rhombohedral ordered Ga₁.₅Al₀.₅O₃ in R3 | HSE06 | theoretical least direct gap: 5.45 eV | theoretical band gap with spin-orbit coupling: 5.26 eV [lab value: Ga1.5Al0.5O3 (alloy, monoclinic beta, C2/m): band gap 5.15 eV (film, XPS energy loss onset)]